Calculated properties

According to hybrid DFT (HSE06), orthorhombic BaAg2O4 (Cmmm, orthorhombic) has a bulk modulus in HSE06 of 59 GPa, a shear modulus in HSE06 of 24 GPa and a Young's modulus in HSE06 of 63 GPa. According to hybrid DFT (HSE06), tetragonal K2AlF5 (P4/mmm, tetragonal) has a bulk modulus in HSE06 of 28 GPa, a shear modulus in HSE06 of 15 GPa and a Young's modulus in HSE06 of 39 GPa. At the hybrid DFT (HSE06) level, Li2SiTeO6 (C2) shows a bulk modulus in HSE06 of 108 GPa, a shear modulus in HSE06 of 48 GPa and a Young's modulus in HSE06 of 126 GPa. According to hybrid DFT (HSE06), α-Ga2O3 (R-3c) has a bulk modulus in HSE06 of 236 GPa, a shear modulus in HSE06 of 103 GPa and a Young's modulus in HSE06 of 270 GPa. In the lab, it shows a bulk modulus of 220 GPa (powder, synchrotron X-ray diffraction in a diamond-anvil cell). In the lab, Ga2O3 (C2/m) shows a shear modulus of 79.9 GPa (single crystal, resonant ultrasound spectroscopy). In the lab, Ga2O3 (R-3c) shows a Young's modulus of 283.4 GPa (film, (0001) face, nanoindentation). According to hybrid DFT (HSE06), hexagonal TlScS2 (P63/mmc, hexagonal) has a bulk modulus in HSE06 of 54 GPa, a shear modulus in HSE06 of 30 GPa and a Young's modulus in HSE06 of 77 GPa. According to hybrid DFT (HSE06), trigonal MgBe2P2 (P-3m1, trigonal) has a bulk modulus in HSE06 of 95 GPa, a shear modulus in HSE06 of 62 GPa and a Young's modulus in HSE06 of 154 GPa. At the hybrid DFT (HSE06) level, tetragonal BaNiC2 (P4/nmm, tetragonal) shows a bulk modulus in HSE06 of 59 GPa, a shear modulus in HSE06 of 22 GPa and a Young's modulus in HSE06 of 59 GPa. According to hybrid DFT (HSE06), trigonal Cs3Rb4K2As3 (P-3m1, trigonal) has a bulk modulus in HSE06 of 14 GPa, a shear modulus in HSE06 of 7 GPa and a Young's modulus in HSE06 of 17 GPa. According to hybrid DFT (HSE06), brannerite-type CdV2O6 has a bulk modulus in HSE06 of 38 GPa, a shear modulus in HSE06 of 27 GPa and a Young's modulus in HSE06 of 66 GPa. According to hybrid DFT (HSE06), hexagonal LiNbN2 (P63/mmc, hexagonal) has a bulk modulus in HSE06 of 151 GPa, a shear modulus in HSE06 of 62 GPa and a Young's modulus in HSE06 of 164 GPa. According to hybrid DFT (HSE06), RbBeP (Pnma) has a bulk modulus in HSE06 of 28 GPa, a shear modulus in HSE06 of 15 GPa and a Young's modulus in HSE06 of 38 GPa. At the hybrid DFT (HSE06) level, tetragonal CuGaSiSe4 (I-4, tetragonal) shows a bulk modulus in HSE06 of 43 GPa, a shear modulus in HSE06 of 28 GPa and a Young's modulus in HSE06 of 70 GPa. At the hybrid DFT (HSE06) level, SrZr(BO3)2 (R-3) shows a bulk modulus in HSE06 of 107 GPa, a shear modulus in HSE06 of 49 GPa and a Young's modulus in HSE06 of 127 GPa. According to hybrid DFT (HSE06), PbGe2O6 (P-31m) has a bulk modulus in HSE06 of 202 GPa, a shear modulus in HSE06 of 102 GPa and a Young's modulus in HSE06 of 262 GPa. According to hybrid DFT (HSE06), Y2O2(CN2) (P-3m1) has a bulk modulus in HSE06 of 129 GPa, a shear modulus in HSE06 of 35 GPa and a Young's modulus in HSE06 of 96 GPa. At the hybrid DFT (HSE06) level, orthorhombic Lu2MgSe4 (Imma, orthorhombic) shows a bulk modulus in HSE06 of 50 GPa, a shear modulus in HSE06 of 33 GPa and a Young's modulus in HSE06 of 81 GPa. At the hybrid DFT (HSE06) level, tetragonal CuGaGeS4 (I-4, tetragonal) shows a bulk modulus in HSE06 of 47 GPa, a shear modulus in HSE06 of 31 GPa and a Young's modulus in HSE06 of 77 GPa.